1. Cd10P2O4S9F4 [I-4]: r2SCAN+rVV10 compression modulus 46 GPa
2. VTiCN [R3m]: r2SCAN compression modulus 274 GPa
3. Ga3Sc2La3O12 [Ia-3d]: PBEsol compression modulus 150 GPa
4. Li2FeCr3O8 [C2/m]: r2SCAN compression modulus 137 GPa
5. K3PO4 [Pnma]: r2SCAN compression modulus 43 GPa
6. CsCuHg2Si2Te6 [P-1]: r2SCAN+rVV10 compression modulus 15 GPa
7. BeHgF4 [P2_1/c]: r2SCAN compression modulus 85 GPa
8. RhMnP [P-62m]: r2SCAN compression modulus 170 GPa [lab value: bulk modulus = 213.5 GPa (high-pressure X-ray diffraction)]
9. WMgN2 [R3m]: r2SCAN+rVV10 compression modulus 279 GPa
10. Cr2(TeO3)3 [P-3c1]: r2SCAN compression modulus 25 GPa
11. Co2Ta2GeSi [I-42d]: r2SCAN compression modulus 212 GPa
12. Zr8GeSi7 [Pm]: r2SCAN compression modulus 147 GPa
13. Ni15WTa4 [I4/m]: r2SCAN compression modulus 250 GPa
14. WTa3 [Immm]: r2SCAN compression modulus 227 GPa
15. Sn7HgS8 [Pmc2_1]: r2SCAN+rVV10 compression modulus 29 GPa
16. Sc4CaO6 [Cmcm]: r2SCAN compression modulus 162 GPa
17. LiCo34BO36 [Pm]: r2SCAN+U compression modulus 141 GPa
18. WCr5Sc4O24 [Cmm2]: r2SCAN compression modulus 20 GPa
19. In2Cd29Se24S8 [P-42m]: r2SCAN+rVV10 compression modulus 47 GPa
20. MnCdO2 [R-3m]: r2SCAN+U compression modulus 155 GPa
21. Cu7PbCa7SrF32 [P2]: r2SCAN+U compression modulus 77 GPa
22. Y2C2Sb [C2/m]: r2SCAN+rVV10 compression modulus 82 GPa
23. NiBi2O4 [P4/ncc]: r2SCAN compression modulus 71 GPa
24. MoGd2O6 [I4_1/acd]: r2SCAN compression modulus 120 GPa
25. Li4NiP2O8 [P2_1/c]: r2SCAN+U compression modulus 47 GPa
26. Zn3Pt12Ca [Im-3m]: r2SCAN compression modulus 209 GPa
27. ScAsO3 [R-3]: r2SCAN+rVV10 compression modulus 46 GPa
28. TaTmO4 [P2/c]: r2SCAN compression modulus 158 GPa
29. In2IrLi [Fm-3m]: r2SCAN compression modulus 118 GPa
30. Mo3Fe2Li2O12 [Pbcn]: r2SCAN+U compression modulus 63 GPa
31. Al23O7 [P3m1]: r2SCAN+rVV10 compression modulus 118 GPa
32. Ti8C2N5 [P41212]: r2SCAN compression modulus 245 GPa